Computed values

DFT (PBE) predicts that Te substituting for Sb (next to 3 Ga and 1 In) in Ga2InSb3 [No. 156] (site fraction 1/12) has a calculated gap between the highest occupied and lowest unoccupied levels of 0.000 eV.
DFT (r2SCAN) predicts that Be2CdSe2Te2Zn [No. 8] has a ΔE_mix vs. Cm Be2CdZnTe4 and Cm Be2CdZnSe4 of 27.30 meV/atom.
r2SCAN+D4 gives an atomically thin sheet of AlB3N4 an IP of 5.81 eV.
DFT (PBEsol) predicts that the (010) surface plane of GaInSb2 [No. 8] (5.7 Å thick layer) has a surface energy of 0.28 J/m^2.
PET-OMAD-S (machine-learned potential) gives Ga2PSb [No. 5] a cell volume per atom of 24.0 Å³ per atom.
MACE-MPA-0 (machine-learned potential) predicts that InPb3Pd12 [No. 229] has a S-wave velocity of the polycrystalline material of 1.968 km/s and a ΘD (elastic) of 254.3 K.
revTPSS predicts that a neutral Ga self-interstitial in GaInN2 [No. 8] (36-atom simulation cell, with respect to the elemental phases) (remark: doubtful: it includes the strain energy of another functional's geometry) has a defect formation enthalpy ΔHf of 5.29 eV.
DFT (PBEsol) predicts that Mo3N2Ti [No. 44] has an enthalpy of formation of -0.76 eV atom⁻¹.
WC predicts that Ge2Si2TaW [No. 8] has a calculated energy gap of 0.00 eV.
rVV10 predicts that an atomically thin sheet of S4SnV [No. 12] (layer count 2) has a calculated energy gap of 0.00 eV.
DFT (PBE) gives the (100) surface plane of HgPb4Pt [No. 97] (7.6 Å thick layer) an electronic density of states near the Fermi level (within about 0.2 eV) of 0.514 states/eV per atom.
DFT (PBE) gives the (101) surface plane of Ga4Mo2Sc [No. 139] (12.3 Å thick layer) (remark: doubtful: it includes the strain energy of another functional's geometry) a surface energy of 1.23 J/m^2.
r2SCAN+D4 predicts that an atomically thin sheet of AlFO [No. 59] (layer count 2) has an electron affinity (EA) of 1.88 eV.
PET-MAD-S 1.6 (machine-learned potential) predicts that Li [Im-3m] has a Voigt–Reuss–Hill shear modulus of 4.48 GPa, a modulus of elasticity (Hill average) of 11.94 GPa, a c11 of 13.35 GPa, a c12 of 11.07 GPa, a c44 of 10.12 GPa and a ν_VRH of 0.332. In the lab, it shows a shear modulus of 4.2 GPa (β (bcc, A2)), a Young's modulus of 11.4 GPa (β (bcc, A2)), a C11 of 13.5 GPa (bcc, 298 K), a C12 of 11.44 GPa (bcc, single crystal, 298 K), a C44 of 9.9 GPa and a Poisson's ratio of 0.36 (bcc).
r2SCAN+rVV10 gives Mg2SSe [No. 160] a calculated largest eigenvalue gap in the neighborhood of the Fermi level of 3.300 eV and a calculated gap between the highest occupied and lowest unoccupied levels of 3.300 eV.
PET-MAD-S 1.6 (machine-learned potential) predicts that antifluorite GeMg2 [No. 225] has a longitudinal wave speed cL in a polycrystal of 6.098 km/s, a S-wave velocity of the polycrystalline material of 3.829 km/s and a ΘD (elastic) of 451.3 K. Experimentally, it has a Debye temperature of 492 K (single crystal, from elastic constants).
DFT (PBE) gives NiS2 [No. 62] an enthalpy of formation of -0.21 eV atom⁻¹. Measurements on NiS2 (Pa-3) find a formation enthalpy of -125 kJ/mol.
DFT-LDA predicts that an atomically thin sheet of β-ClNZr (layer count 2) has a calculated energy gap of 1.78 eV. In experiments on bulk ClNZr (R-3m), the band gap is 3.0 eV.
DFT (PBE) gives a (001) thin film of CTa (thickness: approx. 13 Å) a work function of 3.63 eV.
DFT (r2SCAN) predicts that As substituting for Si in CaPd2Si2 [I4/mmm] (1 in 10) has a length of lattice vector a of 4.211 angstrom, a c lattice constant of 9.898 angstrom, an average distance from the dopant site to its 5 nearest neighbors of 2.563 angstrom and a change in average atomic volume of 0.859 %.
rev-vdW-DF2 gives Fe substituting for Mo (site 1 of 2) in Mo3S8W [No. 44] (site fraction 1/6) a net spin magnetic moment per cell of 2.002 Bohr magnetons and a largest on-site spin moment of 1.699 Bohr magnetons.
DFT (PBEsol) gives AlAuCu2 [No. 47] (remark: without LO-TO splitting) a highest Γ-point phonon frequency of 285 cm-1.
PET-OMat-S (machine-learned potential) predicts that Al4As2PSb [No. 8] has an enthalpy of formation of -0.40 eV atom⁻¹.
vdW-DF predicts that rock-salt InP [Fm-3m] (remark: doubtful) has an electronic density of states near the Fermi level (within about 0.4 eV) of 0.499 states/eV per atom.